compound  symmetry  case  theory  remark  theoretical E_gap [eV]  experiment
cesium hexachlorostannate (Cs2SnCl6)  Fm-3m, no. 225  -  rSCAN  -  3.04  optical gap = 4.66 eV (diffuse reflectance)
In5P2AsSb2  R3m, no. 160  (11-20) slab, thickness t = 8.7 Å  HSE03  -  1.32  -
Ge2N2O  Cmc21, no. 36  (110) slab, thickness t = 14.8 Å  PBE0@PBE  -  4.33  -
thortveitite-type indium disilicate  -  (110) slab, thickness t = 15.6 Å  HSE06@PBE  -  4.13  -
wurtzite ZnTe  P63mc  (11-20) surface, 4.4 Å film  DFT-HSE06  -  3.51  ZnTe (P63mc): optical gap = 3.13 eV (nanostructure, 1.5 nm, (11-20) face, UV-Vis absorption)
silver indium telluride (AgInTe2)  R-3m, no. 166  (11-20) slab, thickness t = 6.3 Å  optB88-vdW  -  0.00  bulk AgInTe2 (I-42d): band gap = 0.96 eV
AgBa2Sb  Fm-3m, no. 225  (110) slab, thickness t = 11.6 Å  PBE0@PBE  -  1.01  -
AlTaN2O  Cc  -  DFT-PBE  -  3.08  -
Zn2HgCdSe4  Pm, no. 6  -  HSE06@PBE  -  1.13  -
Ti2CaO5  Pmmn, no. 59  -  DFT-PBE  -  3.09  -
ZnK4As2  R-3m, no. 166  (11-20) slab, thickness t = 8.5 Å  DFT-r2SCAN  -  0.60  -
Ga5P4As  Imm2, no. 44  -  DFT (LDA)  -  0.95  Ga5P4As (alloy, F-43m): band gap = 2.2 eV (300 K)
CdCl2-type magnesium chloride  -  2D form, 2L  revPBE+D3(BJ)  -  6.10  bulk MgCl2 (R-3m): band gap = 9.2 eV
silica (SiO2)  Cc, no. 9  -  HSE06@PBE  -  7.36  SiO2 (phase not stated): band gap = 9.0 eV (indirect)
PbCl2-type ytterbium dihydride  -  (001) slab, thickness t = 9.8 Å  DFT-HSE06  4f levels left out  3.77  -
Ga2Al2P3As  Cm  (010) surface, 9.8 Å film  HSE06@PBE  -  1.64  -